First-principles data

At the r²SCAN level, Mg2ZnC3N6 (space group #12) shows a mean high-frequency relative permittivity of 3.601 and a direction-averaged n(0) of 1.898.
According to r²SCAN, In (space group #194) (P63/mmc symmetry prior to optimization) (remark: doubtful: the k-mesh, or the interpolation on it, may be too coarse) has an electronic density of states near the Fermi level (within about 0.2 eV) of 0.441 states/eV per atom.
According to N12, Cd4S3Te (space group Cm) (-1.5% uniaxial strain along [100], other dimensions held) has an energy relative to the unstrained structure of 2.069 meV atom⁻¹ and an applied uniaxial stress (σ > 0 for tension) of -1.216 GPa.
At the r²SCAN level, BeCd3Te4 (space group #121) shows a C33 of 59.78 GPa, a C44 of 24.57 GPa, a Hill-averaged Poisson ratio of 0.319, a polycrystalline longitudinal sound velocity of 3.510 km s⁻¹, a polycrystalline shear wave velocity of 1.810 km s⁻¹ and a θ_D from elastic constants of 190.9 K.
According to TPSS, SrMgIn2 (space group Fm-3m) has an E_form of -0.3 eV atom⁻¹.
According to HSEsol, HfNi2Si2 (space group #139) has a cell volume per atom of 13 A^3/atom.
At the DSH level, GaAl2N3 (space group #164) shows a computed direct band gap of 6.149 eV. When GaAl2N3 (alloy, P63mc) is measured, the band gap is 4.87 eV (film, optical transmittance and reflectance).
According to LDA, Al3PAsSb (space group #8) (remark: doubtful: it includes the strain energy of another functional's geometry) has an E_form of -0.4 eV atom⁻¹.
At the HSE level, zinc-blende CdTe (space group F-43m) (+3% uniaxial strain along [110]) shows a computed band-gap energy of 1.4 eV. In experiments on unstrained CdTe (β, F-43m), the band gap is 1.44 eV (300 K).
At the MS0 level, KMg4Sb3 (space group #123) shows a cell volume per atom of 31 A^3/atom.
According to r²SCAN, SrMgCdN2 (space group I4mm) (remark: without LO-TO splitting) has a highest-frequency Γ mode without LO–TO splitting of 651 cm⁻¹.
At the r²SCAN level, Pb2Zn2BiSbF2 (space group #99) (remark: without LO-TO splitting) shows a highest-frequency Γ mode without LO–TO splitting of 209 cm⁻¹.
At the N12-SX level, Hf4NiGe (space group I422) shows a computed band-gap energy of 0.0 eV.
At the r²SCAN level, RuNiAgAl2 (space group #107) (biaxially strained by +2.25% in the (001) plane, cell otherwise fixed) shows a ρ(300 K) of 12 micro-ohm cm.
According to vdW-DF-C09, MgLaCu2P2 (space group #164) has an electronic density of states near the Fermi level (within about 0.2 eV) of 0.268 states/eV per atom.
According to LDA, TlMgInCl6 (space group #149) has a cell volume per atom of 27 A^3/atom.
At the GGA-PBEsol level, BaRh2Sn (space group #166) (ε = +1.5% along [0001], all other strain components zero) shows a computed band-gap energy of 0.0 eV.
At the HSE level, TiCo2Si (space group Fm-3m) shows a computed band-gap energy of 0.0 eV.
At the PET-OMat-S (machine-learned potential) level, Sr2Rh3Al (space group #166) (remark: without LO-TO splitting) shows a highest-frequency Γ mode without LO–TO splitting of 256 cm⁻¹.
According to HSE, Cs4AuHCl2 (space group P2/m) (remark: without LO-TO splitting) has a highest-frequency Γ mode without LO–TO splitting of 395 cm⁻¹.
At the GGA-PBEsol level, Ag3TaSSe3 (space group #160) shows a hole eff. mass (directional harmonic avg.) of 0.621 m_0, an arithmetic mean of the Voigt and Reuss shear moduli of 12.60 GPa, a VRH-averaged elastic modulus E of 32.60 GPa, a C11 of 40.85 GPa and a C12 of 15.43 GPa.
At the r2SCAN+rVV10 level, TiNi5 (space group #65) (-2% strain applied along the [001] axis) shows a cell volume per atom of 11 A^3/atom.
According to r²SCAN, ZrPb2 (space group #63) has a lowest zone-center optical phonon frequency (negative if imaginary) of 43.63 cm⁻¹.
According to GGA-PBEsol, YSbO2S (space group #156) has an effective mass of electrons of 0.52 m_0.